orthorhombic GeSiTaTi (space group Pmmm, #47) / GGA-PBE / D(E) averaged from about 0.2 eV below to about 0.2 eV above EF 0.490 states/eV per atom
Bi3Sb3Se4Te5 (space group Cm) / PBE+D3(BJ) / unit-cell parameter a 19.80 Å / unit-cell parameter b 4.217 Å / unit cell dimension c 13.89 Å / density ρ 7.100 g/cm3 / average nearest-neighbor distance ⟨dNN⟩ 2.942 Å / angle between the a and c axes of the conventional cell 128.3 deg
trigonal Al3As2P (space group P3m1, #156) / MACE-MPA-0 (machine-learned potential) / elastic stiffness coefficient c44 33.06 GPa / isotropic Poisson ratio (VRH) 0.314 / HV (empirical estimate) 5.620 GPa / longitudinal sound velocity vl (polycrystalline) 6.518 km/s / speed of sound (shear waves, polycrystal) 3.394 km/s / Debye temperature from elastic constants 401.0 K
tetragonal CdHgS2 (space group P-4m2, #115), uniaxially strained by +2% along [110] / TPSS / calculated E_gap 0.42 eV
tetragonal AlGa2P3 (space group I-4m2, #119) / GFN1-xTB (tight binding) / bulk modulus K 69 GPa
Ga4P3Sb (space group Amm2), +0.5% uniaxial strain along [100] / LAK / calculated E_gap 0.54 eV
rhombohedral BiLiO3 (space group R-3c, #167) / DFT-LDA / average electron effective mass 0.55 m_e
rock-salt HfN / r²SCAN / elastic stiffness coefficient c44 127.3 GPa / isotropic Poisson ratio (VRH) 0.258 / longitudinal sound velocity vl (polycrystalline) 6.096 km/s / speed of sound (shear waves, polycrystal) 3.484 km/s / Debye temperature from elastic constants 510.9 K [expt.: C44 = 150 GPa (rock salt), Poisson's ratio = 0.28 (sound velocity), Debye temperature = 421 K (B1, calorimetric, computed per mole of metal atoms only, low-temperature specific heat)]
wurtzite TeZn (space group P63mc, #186), +1% isotropic strain within the (0001) plane / GGA-PBE (remark: doubtful) / ε∞ (isotropic average) 8.831 [expt.: unstrained TeZn (cubic, F-43m): electronic permittivity = 7.3 (300 K)]
trigonal HgS3SeZn3 (space group P3m1, #156), uniaxially strained by +3% along [1-100], zero transverse strain / HSE / calculated smallest direct gap 1.877 eV
orthorhombic FePTi (space group Pnma, #62) / GGA-PBE / calculated gap between occupied and unoccupied bands at the sampled k-points (may overestimate the band gap, reported as 0 below 0.1 eV) 0.00 eV
trigonal GaIn2N3 (space group P-3m1, #164), +2.25% isotropic strain within the (10-10) plane / PW91 (remark: without LO-TO splitting) / highest optical phonon frequency at Γ 525 cm⁻¹
rhombohedral MgO2Zn (space group R3m, #160) / GGA-PBEsol / volume per atom 11.9 Å³/atom
cubic NiO6Pb2W (space group Fm-3m, #225), uniaxially strained by -1% along [001] / GGA-PBEsol / calculated E_gap 0.82 eV
monoclinic HfO2 (space group P21/c, #14) / r²SCAN / shortest O–neighbor distance in the first coordination shell 2.034 Å / longest O–neighbour distance in the first coordination sphere 2.237 Å
orthorhombic HgMgTe3Zn (space group Imm2, #44) / SCAN / average electron effective mass 0.08 m_e
orthorhombic Si4TiV (space group Amm2, #38) / GGA-PBE (remark: doubtful: it includes the strain energy of another functional's geometry) / heat of formation -0.43 eV per atom
rhombohedral MnPSe3 (space group R-3, #148) / rev-vdW-DF2 / volume per atom 22.9 Å³/atom
cubic Na2S4W (space group Fd-3m, #227) / PET-MAD-S 1.6 (machine-learned potential) / Voigt–Reuss–Hill shear modulus 15.16 GPa / VRH Young's modulus 39.01 GPa / elastic stiffness coefficient c11 59.05 GPa / elastic stiffness coefficient c12 16.09 GPa / elastic stiffness coefficient c44 11.97 GPa
Si3C (space group R3m), -3% uniaxial strain along [0001] / PBE+D3(BJ) (remark: without LO-TO splitting) / highest optical phonon frequency at Γ 755 cm⁻¹
orthorhombic ClPSc2 (space group Fmmm, #69), under 6 GPa pressure / AM05 / D(E) averaged from about 0.2 eV below to about 0.2 eV above EF 0.632 states/eV per atom
trigonal Al2CNZr4 (space group P312, #149) / PET-OMat-S (machine-learned potential) / volume per atom 17.0 Å³/atom
hexagonal NiSe, under 2.5 GPa pressure / PET-OMat-S (machine-learned potential) / volume per atom 15.1 Å³/atom [expt.: NiSe (P63/mmc) at ambient pressure: volume = 15.51 Å³/atom (diffraction)]
SnGe2O6 (space group C222) / GGA-PBE / average electron effective mass 0.38 m_e
trigonal GeSiTa (space group P3212, #153) / GGA-PBEsol / volume per atom 15.1 Å³/atom
hexagonal MoN3W2 (space group P-6m2, #187) / r²SCAN / volume per atom 10.2 Å³/atom
stishovite (O2Si) / GGA-PBEsol / unit-cell parameter a 4.194 Å / unit cell dimension c 2.683 Å / density ρ 4.228 g/cm3 / average nearest-neighbor distance ⟨dNN⟩ 1.768 Å / shortest Si–neighbor distance in the first coordination shell 1.768 Å / longest Si–neighbour distance in the first coordination sphere 1.814 Å [expt.: a = 4.177, c = 2.665 Å (rutile, 300 K), density = 4.28 g/cm³ (stishovite, 298 K, crystallographic)]
hexagonal AlMg14Sb (space group P-6m2, #187) / SevenNet-l3i5 (machine-learned potential) / heat of formation -0.02 eV per atom
trigonal MoW2 (space group P-3m1, #164), -1.5% isotropic strain within the (0001) plane / EAM (force field) / volume per atom 15.6 Å³/atom
cubic BaCaO6Ti2 (space group Fm-3m, #225), +1.2% isotropic strain within the (001) plane / GGA-PBEsol / volume per atom 12.2 Å³/atom
SrBaRu2O6 (space group I-42m) / GGA-PBE / heat of formation -1.75 eV per atom
rhombohedral GeTe / MACE-MPA-0 (machine-learned potential) / bulk modulus K 31 GPa [expt.: bulk modulus = 49.9 GPa]